Calculated properties

LuCdGe (space group P6$_{3}$mc)
functional: DFT-PBE
density ρ: 9.252 g/cm3
⟨d$_{NN}$⟩: 2.876 Å
a: 4.726 Å
c: 6.682 Å
average Cd-site bond length (7 nearest neighbors): 2.987 Å

YIn3O6 (space group R3), on the lattice of BiIn3O6
functional: DFT-PBEsol
⟨d$_{NN}$⟩: 2.169 Å
average Y-site bond length (6 nearest neighbors): 2.293 Å

alpha-cristobalite SiO2 (space group P41212)
functional: PET-OMat-S (machine-learned potential)
ΔE relative to P3221: -5.25 meV atom⁻¹

NaLiS (space group P6$_{3}$/mmc)
functional: DFT-PBE
remark: without LO-TO splitting
maximum zone-center phonon frequency (no LO-TO splitting): 430 cm^-1

HfSn$_{3}$O$_{8}$ (space group C222), -1.5% biaxial strain in the (001) plane
functional: DFT-PBEsol
remark: doubtful
hole effective mass (harmonic mean over directions): 2.638 m_0

Ba$_{3}$ZrHf$_{2}$O$_{9}$ (space group P4/mmm)
functional: DFT-PBEsol
remark: doubtful
hole effective mass (harmonic mean over directions): 1.204 m_0

BiSbTe3 (space group Immm)
functional: MACE-MPA-0 (machine-learned potential)
lowest Γ-point phonon frequency excluding acoustic modes (imaginary reported as negative): 10.05 cm^-1

simple cubic Bi
functional: rSCAN
mean atomic volume: 34.7 Å^3/atom
measured: Bi (R-3m): volume 35.38 Å³/atom (diffraction)

Cr$_{13}$In$_{6}$Ga$_{7}$ (space group R$\bar{3}$m)
functional: DFT-PBE
magnetization M: 0.06 μ_B/atom

CdHgS$_{2}$ (space group P$\bar{4}$m2), +1% uniaxial strain along [110]
functional: MACE-MPA-0 (machine-learned potential)
mean atomic volume: 26.7 Å^3/atom

Ni$_{4}$TiZrSi$_{4}$ (space group Cmmm)
functional: DFT-r2SCAN
DOS near E$_{F}$ (about ±0.2 eV): 0.632 states/eV per atom

Na$_{6}$BiSbO$_{8}$ (space group P2), -3% biaxial strain in the (100) plane
functional: SevenNet-0 (machine-learned potential)
E$_{strain}$: 9.871 meV atom⁻¹
direction-averaged in-plane stress σ$_{ip}$ (positive for tension): -4.201 GPa

PtNi (space group R$\bar{3}$m)
functional: EAM (force field)
mean atomic volume: 12.7 Å^3/atom

ScCrGa$_{2}$ (space group P4/mmm)
functional: MACE-MPA-0 (machine-learned potential)
remark: not the ground state
lowest Γ-point phonon frequency excluding acoustic modes (imaginary reported as negative): 115.3 cm^-1

Si-I
functional: DFT-r2SCAN
a: 5.440 Å
density ρ: 2.318 g/cm3
⟨d$_{NN}$⟩: 2.356 Å
measured: a = 5.431 Å (cubic (FCC lattice)), density 2.33 g/cm³ (cubic, 298 K)

HfTiW$_{2}$Si$_{4}$ (space group Pm)
functional: DFT-r2SCAN
DOS near E$_{F}$ (about ±0.2 eV): 0.568 states/eV per atom

Ag$_{2}$ClBr (space group R$\bar{3}$m)
functional: DFT (LDA)
mean atomic volume: 20.5 Å^3/atom

LuYAl2O6 (space group R32), (0001) plane strained biaxially by +1%
functional: DFT-PBE
mean atomic volume: 10.4 Å^3/atom

VGeSi (space group Fdd2)
functional: MACE-MPA-0 (machine-learned potential)
remark: without LO-TO splitting
maximum zone-center phonon frequency (no LO-TO splitting): 355 cm^-1

InTe (space group P6$_{3}$/mmc), at 2 GPa
functional: PBE+D3(BJ)
remark: doubtful: the gap is so narrow that the bands may be crossed or inverted
calculated smallest direct gap: 0.523 eV
measured: InTe (P63/mmc): band gap 1.8 eV (film, 2 layers, scanning tunnelling spectroscopy)

Na2SnWO6 (space group R-3), -0.75% biaxial strain in the (0001) plane
functional: HSE06@PBE
calculated energy band gap: 4.76 eV

Sr$_{2}$NbTiO$_{6}$ (space group P4/mmm), +1.5% biaxial strain in the (001) plane
functional: DFT-PBEsol
DOS near E$_{F}$ (about ±0.2 eV): 0.203 states/eV per atom
E$_{strain}$: 7.019 meV atom⁻¹
direction-averaged in-plane stress σ$_{ip}$ (positive for tension): 5.804 GPa

chalcopyrite NaPN2 (space group I-42d), -2.4% biaxial strain in the (001) plane
functional: PET-OMAD-S (machine-learned potential)
E$_{strain}$: 8.293 meV atom⁻¹
direction-averaged in-plane stress σ$_{ip}$ (positive for tension): -5.043 GPa

InN (space group P$\bar{6}$m2)
functional: GFN1-xTB (tight binding)
mean atomic volume: 15.2 Å^3/atom
measured: InN (P63mc): volume 15.39 Å³/atom (diffraction)